First-principles data

When Nb2AlC (P63/mmc) is measured, the shear modulus is 117 GPa (polycrystal, ultrasonic speeds of sound), the Young's modulus is 286 GPa (polycrystal, ultrasonic speeds of sound) and the Poisson's ratio is 0.21. When Nb2AlC MAX phase (space group P63/mmc) is calculated with r2SCAN+rVV10, the polycrystalline shear modulus G is 122 GPa, the aggregate Young's modulus is 300 GPa, the Poisson's ratio (polycrystalline average) is 0.235, the elastic stiffness coefficient c11 is 332 GPa, the elastic stiffness coefficient c12 is 109 GPa and the elastic stiffness coefficient c13 is 125 GPa.

Measurements on CeSn3 (Pm-3m) find a formation enthalpy of -234.4 kJ/mol (powder, direct calorimetry). We ran AM05 on CeSn₃ (space group #221) and found that its ΔHf is -0.59 eV atom⁻¹.